Simulation summary

GaIn₃P₄ (#47), at a pressure of 3 GPa by PBE+D3(BJ) → cell volume per atom 19.2 Å^3/atom
MoN₂W (#187), (0001) biaxial strain, ε = -2% by BLYP → electronic DOS in a window of about ±0.2 eV centered on the Fermi energy 0.598 states/eV per atom, mean Fermi speed 5.787 10⁵ m/s, ΔE vs. the undeformed cell 16.66 meV per atom, mean in-plane normal stress in the tension-positive convention -12.53 GPa
CoPd (R-3m) by DFT-PBE → a 2.681 Å, unit cell dimension c 25.68 Å, volumetric mass density 10.31 g cm⁻³, average nearest-neighbor distance 2.538 Å
melilite-type Ba₂FeGe₂O₇ by DFT-r2SCAN → largest single-site spin moment (m_max) 3.610 μB
CaGeMoO₆ (#149), cell parameters taken from SrGeMoO₆ by rVV10 → conduction-band effective mass 0.76 mₑ
Ba2TiRuO6 (P4/mmm), -1.5% biaxial strain in the (001) plane by DFT-HSE06 (remark: doubtful) → largest single-site spin moment (m_max) 1.384 μB
GaInTe₂, isolated sheet by DFT-PBEsol (remark: doubtful) → E_vac − E_VBM 5.38 eV
GaInNSb (#156) by DFT-PBE → calculated bandgap energy 0.00 eV
As₃Bi₅ (#160), cell parameters taken from Sb₅As₃ by DFT-PBE (remark: doubtful) → electronic DOS in a window of about ±0.2 eV centered on the Fermi energy 0.131 states/eV per atom
wurtzite GeSi (#186) by DFT (LDA) → Voigt–Reuss–Hill shear modulus 61.21 GPa, Young's modulus E in the Hill approximation 148.4 GPa, total energy with respect to the Pm structure 6.84 meV per atom, VRH Poisson's ratio 0.212, calculated Vickers hardness (empirical relation) 9.243 GPa
GeSi₃Ti₂ (#13), (001) biaxial strain, ε = +3% by PW91 → electronic DOS in a window of about ±0.4 eV centered on the Fermi energy 0.375 states/eV per atom
InN₄Sc₃ (#166), [0001] axis strained uniaxially by +1.6% by WC → conduction-band effective mass 0.40 mₑ
MoO₁₂W₃ (#75), (001) biaxial strain, ε = -1% by HSE06@PBE → calculated bandgap energy 2.35 eV
ruthenium tetraoxide (#15), at a pressure of 6 GPa by r2SCAN+D3(BJ) → a 8.635 Å, cell parameter along the b axis 4.025 Å, unit cell dimension c 7.780 Å, volumetric mass density 4.539 g cm⁻³, average nearest-neighbor distance 1.685 Å, min. O–1NN distance 1.684 Å; vs expt.: RuO4 (monoclinic, C2/c) at ambient pressure: density = 3.29 g/cm³ (relative density)
C₃Ge₂Sn (#44) by DFT-PBEsol → hole eff. mass (directional harmonic avg.) 0.319 mₑ, Voigt–Reuss–Hill shear modulus 124.2 GPa, Young's modulus E in the Hill approximation 298.0 GPa, VRH Poisson's ratio 0.200, calculated Vickers hardness (empirical relation) 18.75 GPa
Ge₅Si₃Sn₂ (#8), +2.4% equibiaxial strain in (100), other strain components zero by DFT-PBEsol (remark: doubtful) → electronic DOS in a window of about ±0.2 eV centered on the Fermi energy 0.028 states/eV per atom
BCoNi (#46), (001) biaxial strain, ε = -0.8% by PET-OMat-S (machine-learned potential) → cell volume per atom 8.6 Å^3/atom
AlO₆RuSb₂ (#12) by PW91 → cell volume per atom 12.1 Å^3/atom
O₆SnSrTi₂ (#123), at a pressure of 2 GPa by r2SCAN+rVV10 → calculated min. direct gap 1.857 eV
MnFePtNi5 (Pmm2), on the lattice of MnFeCoNi5 by BLYP → magnetization M 1.13 Bohr magnetons per atom
ScAlO3 perovskite (Pnma) by B3LYP → calculated min. direct gap 6.838 eV
MnPtAgGe (F-43m) by DFT (LDA) → E_f 0.07 eV/atom
CdO₇V₂Zn (#46) by PBE+U → a 6.944 Å, cell parameter along the b axis 9.977 Å, unit cell dimension c 7.350 Å
Ge₂Si₂TaTi₃ (#47) by DFT-r2SCAN → cell volume per atom 15.6 Å^3/atom
AlZr (#123) by DFT-r2SCAN → electronic DOS in a window of about ±0.2 eV centered on the Fermi energy 0.675 states/eV per atom, mean Fermi speed 5.290 10⁵ m/s
AlB₂N₃ (#36), under +2.4% shear between [010] and [001] by DFT-PBE → average nearest-neighbor distance 1.616 Å, min. B–1NN distance 1.553 Å, maximum first-shell bond length around boron 1.652 Å
2H-aluminium nitride by DFT (LDA) (remark: without LO-TO splitting) → highest-frequency Γ mode without LO–TO splitting 733 1/cm; vs expt.: AlN (F-43m): highest zone-centre phonon = 646 cm⁻¹ (film, infrared spectroscopic ellipsometry)
vanadium(II) selenide (#63) by DFT-PBE → largest single-site spin moment (m_max) 2.034 μB
HfZr2NbO8 (P-4m2), at 8 GPa by DFT-PBE (remark: doubtful) → electronic DOS in a window of about ±0.4 eV centered on the Fermi energy 0.251 states/eV per atom
HfO2 (P42/nmc) by SCAN → cell volume per atom 10.9 Å^3/atom; vs expt.: HfO2 (P21/c): volume = 11.53 Å³/atom (diffraction)
NiPSc (#216) by DFT-PBEsol → VRH Poisson's ratio 0.270, speed of sound (longitudinal, polycrystalline) 6.977 km s⁻¹, polycrystalline shear wave velocity 3.916 km s⁻¹, Debye temperature derived from elastic moduli 529.2 K
C₂Ge₂Si₃Sn (#38) by DFT (LDA) → electronic DOS in a window of about ±0.2 eV centered on the Fermi energy 0.221 states/eV per atom